formula & space group & case & functional & remark & result & measured \\
\hline
WS2 & Pa-3 & at 1 GPa & rev-vdW-DF2 & - & density 8.083 g/cm³; mean distance to the nearest neighbour 2.416 Å; shortest distance from W to another atom 2.416 Å & WS2 (phase not stated) at ambient pressure: density 7.5 g/cm³ (hexagonal) \\
GeBiSbTe4 & R3m & +2% biaxial strain in the (0001) plane, other dimensions held & HSE06 & doubtful: the step to a band edge, which was taken from another method's bands, may not hold here & calculated band gap 0.3 eV & unstrained GeBiSbTe4 (trigonal, R-3m): band gap 0.2 eV \\
Be3B2O6 & P4_2/mnm & uniaxial ε_[100] = -3%, ε⊥ = 0 & HSE06@PBE & - & calculated band gap 9.7 eV & - \\
Ti2CN & R-3m & -1% biaxial strain in the (0001) plane & CHGNet 0.3.0 (machine-learned potential) & - & volume 10 Å³/atom & - \\
Zn5HgTe6 & Pm & - & PET-OMat-S (machine-learned potential) & - & bulk modulus 41 GPa & - \\
δ-TaN & Fm-3m & - & LDA (VWN) & - & density of states within about 0.2 eV of the Fermi level 0.414 states/eV per atom & - \\
PtHfS4 & P2/m & (100) biaxial strain, ε∥ = +2%, ε⊥ = 0 & HSE06 & - & calculated band gap 1.3 eV & - \\
ordered W0.5Mo0.5S2 & P-6m2 & under an applied pressure of 1 GPa & PBE+D3(BJ) & - & volume 17 Å³/atom & - \\
BiNaK2F6 & P4/mmm & under an applied pressure of 1.5 GPa & HSE06@PBE & - & calculated band gap 4.4 eV & - \\
SnPbAs2 & - & 2D sheet & rSCAN & - & calculated band gap 0.9 eV & - \\
2H-SiC & P6_3mc & from an initial WZ structure & PBE+D3(BJ) & - & mean electronic relative permittivity 7.056; long-wavelength refractive index (mean over directions) 2.656; birefringence (extraordinary less ordinary index) 0.069 & electronic permittivity 6.84 (along c, long-wavelength limit of Cauchy fit to measured indices), refractive index 2.6686 (2H, at 500 nm); SiC (hexagonal (synthetic moissanite), P63mc): size of the birefringence 0.043 (single crystal, at 589 nm) \\
ScI3 & P-31m & - & LDA & - & calculated smallest direct gap 1.949 eV & - \\
Hf2WSiO8 & Pm & under an applied pressure of 3 GPa & PBEsol & - & density of states within about 0.4 eV of the Fermi level 0.232 states/eV per atom & - \\
antifluorite PbMg2 & - & - & PBE & - & density of states within about 0.2 eV of the Fermi level 0.110 states/eV per atom; mean Fermi velocity 6.518 10⁵ m/s & - \\
ordered In1.5Ga0.5SbBi & Cm & - & LDA & - & formation energy 0.0 eV/atom & - \\
ordered GeS0.5Se0.5 & - & 2D sheet, biaxially strained in plane by +4.8% & PBE & - & electron affinity 3.6 eV & - \\
Bi2Ag4Ca & R-3m & - & PBE & - & density of states within about 0.2 eV of the Fermi level 0.179 states/eV per atom & - \\
TiSiO4 & P2 & - & PBEsol & doubtful & hole mass (harmonic mean over directions) 2.180 m_e & - \\
ordered ZrSe1.5S0.5 & - & 2D sheet, biaxially strained in plane by -1.5% & LDA & - & ionization potential 5.6 eV & - \\
ordered Sn0.25Si0.75O2 & C2/m & - & PBEsol & - & mean distance from the Sn site to its 6 nearest neighbours 2.014 Å & - \\
ordered GeS0.25Se0.75 & Pm & -2% isotropic strain within the (001) plane & rev-vdW-DF2 & doubtful & hole mass (harmonic mean over directions) 0.363 m_e & - \\
HgSrPBr & Pmm2 & - & revPBE+D3(BJ) & - & hole mass (harmonic mean over directions) 0.904 m_e; shear modulus (Hill average) 10.42 GPa; Young's modulus (Hill average) 27.42 GPa; Poisson's ratio (Hill average) 0.316; longitudinal speed of sound in a polycrystal 2.581 km/s & - \\
PdPtFeMn & Pmmm & lattice parameters set to MnFePtNi values & r²SCAN+rVV10 & - & magnetic moment 0.0 μB/atom & - \\
YbSi & Cmcm & (100) biaxial strain, ε∥ = +3%, ε⊥ = 0 & PBE & doubtful & density of states within about 0.2 eV of the Fermi level 0.397 states/eV per atom; mean Fermi velocity 4.174 10⁵ m/s; energy relative to the unstrained cell 16.64 meV/atom & - \\
CdHg2ZnS4 & Amm2 & - & PBEsol & - & volume 24 Å³/atom & - \\
HgSrOTe & Cmcm & - & revPBE+D3(BJ) & doubtful: it includes the strain energy of another functional's geometry & formation energy -1.0 eV/atom & - \\
GaMg4Sb & R-3m & - & PBEsol & - & formation energy -0.2 eV/atom & - \\
SnPbBa2O6 & Fm-3m & - & PW91 & - & volume 16 Å³/atom & - \\
TaS2 & Pnnm & - & PBE & doubtful: it includes the strain energy of another functional's geometry & formation energy -0.9 eV/atom & TaS2 (phase not stated): formation enthalpy -354 kJ/mol (298.15 K) \\
GaY2LaO6 & P3m1 & - & PBE & doubtful & hole mass (harmonic mean over directions) 7.801 m_e & - \\
A-type Y2O3 & - & - & r²SCAN & - & volume 14 Å³/atom & Y2O3 (Ia-3): volume 14.91 Å³/atom (diffraction) \\
ordered Sn0.5Ge0.5O2 & Cmmm & - & PBEsol & - & calculated smallest direct gap 0.565 eV & - \\